{"compound": "CsLa4Ta5W3O28", "space_group": "P1", "method": "DFT (r2SCAN)", "magnetic moment per atom [μ_B/atom]": 0.0}
{"compound": "platinum silicide (PtSi)", "space_group": "I4/mmm", "method": "DFT (r2SCAN)", "formation energy [eV/atom]": -0.4, "measured": "PtSi (Pnma): formation enthalpy -120 kJ/mol, or -0.62 eV/atom (298.15 K)"}
{"compound": "KTl3Cr2V2Cl10F2", "space_group": "P1", "system": "neutral vanadium vacancy", "method": "DFT (r2SCAN)", "vacancy-induced change in total magnetic moment [Bohr magnetons]": 4.27}
{"compound": "YBi11W4Te4O42", "space_group": "P1", "method": "r²SCAN+U", "magnetic moment per atom [μ_B/atom]": 0.0}
{"compound": "Th-Pt compound ThPt12", "space_group": "R-3m", "system": "(11-26)-oriented surface", "method": "DFT (r2SCAN)", "surface energy per unit area [J/m^2]": 1.8}
{"compound": "(10-14)-oriented NaSbTe2 surface", "space_group": "R-3m", "method": "r²SCAN+rVV10", "ionisation energy [eV]": 4.7}
{"compound": "manganese rhodium telluride Mn4Rh3Te4", "space_group": "I-42m", "method": "DFT (r2SCAN)", "magnetic moment per atom [μ_B/atom]": 1.6}
{"compound": "(001)-oriented Nb2SiP3 surface", "space_group": "P-4m2", "system": "slab: large", "method": "the study of adsorption in BEEF-vdW (on RPBE's structures)", "standard deviation of the hydrogen adsorption energy over the BEEF-vdW ensemble [eV]": 0.06}
{"compound": "zinc tin oxide Zn10Sn3O13", "space_group": "P-3m1", "method": "DFT (r2SCAN)", "theoretical density [g/cc]": 5.24, "energy above the lowest-energy combination of other phases [meV atom⁻¹]": 44, "cohesive energy (E_coh) [eV/atom]": 3.90}
{"compound": "(101)-oriented cotunnite-type tin(II) chloride surface", "method": "r²SCAN+rVV10", "surface energy per unit area [J/m^2]": 0.2}
{"compound": "sodium copper sulfide NaCu5S3", "space_group": "Cmcm", "method": "DFT (r2SCAN)", "magnetic moment per atom [μ_B/atom]": 0.0}
{"compound": "silver cadmium aluminum sulfide AgCd2AlS4", "space_group": "I-42m", "system": "(101)-oriented surface", "method": "DFT (r2SCAN)", "surface energy per unit area [J/m^2]": 0.5}
{"compound": "Zr-Ir-Al compound Zr2IrAl3", "space_group": "P6_3/mmc", "method": "DFT (r2SCAN)", "volume [Å³/atom]": 17}
{"compound": "TaVBC", "space_group": "Cmcm", "method": "DFT-PBEsol", "formation energy [eV/atom]": -0.8}
{"compound": "Zr-Co-Al compound Zr6CoAl2", "space_group": "P-62m", "method": "DFT (r2SCAN)", "remark": "the magnetic order is undecided", "magnetic moment per atom [μ_B/atom]": 0.1}
{"compound": "beryllium sulphate (BeSO4)", "space_group": "R-3", "method": "r²SCAN+rVV10", "volume [Å³/atom]": 12, "measured": "BeSO4 (I-4): volume 11.59 Å³/atom (diffraction)"}